Calculated properties

Compound & Space group & Case & Method & Remark & Result & observed \\
\hline
KLi5Sn2 & R-3m & - & r²SCAN & - & volume 22.9 Å³/atom & - \\
sodium antimony hexafluoride & Fm$\bar{3}$m & - & r2SCAN+rVV10 & - & net moment 0.00 μB/atom & - \\
Li2ZrF6 & P-31m & gap: HSE06, wavelength: 410, thickness: 500 & r2SCAN with independent particles and HSE06's gap, where absorption reaches 1 per μm & by direct transitions alone, 0.09 eV above the indirect gap & photon energy at which absorption reaches 1 per μm 9.13 eV & - \\
SiO2 & R-3 & - & r²SCAN & - & volume 17.9 Å³/atom & SiO2 (P3221): volume 12.57 Å³/atom (diffraction) \\